formula; space group; system; method; volume [Å³ per atom]; lab value
SnGe2; I4/mmm, #139; -; GFN1-xTB (tight binding); 18; -
Ni; Fm-3m; -; DFT (r2SCAN); 11; volume 10.94 Å³/atom (diffraction)
Fe2PtPd3Ni2; Amm2, #38; -; EAM (force field); 13; -
ordered Cd0.5Hg0.5Te; P3m1, #156; +2.4% uniaxial deformation along [1-100]; Stillinger-Weber (force field); 34; -
ordered SrHf0.5Ti0.5O3; Pmm2, #25; +3% equibiaxial strain in (010); PET-OMat-S (machine-learned potential); 14; -
TiVN2; Pmm2, #25; +2% equibiaxial strain in (010); DFT-PBEsol; 9; -
In2Ga3N5; C2; -2% uniaxial strain along [010]; DFT-PBEsol; 13; -
R8 elemental silicon; R-3, #148; -; DFT (LDA); 17; Si (Fd-3m): volume 20.02 Å³/atom (300 K, diffraction)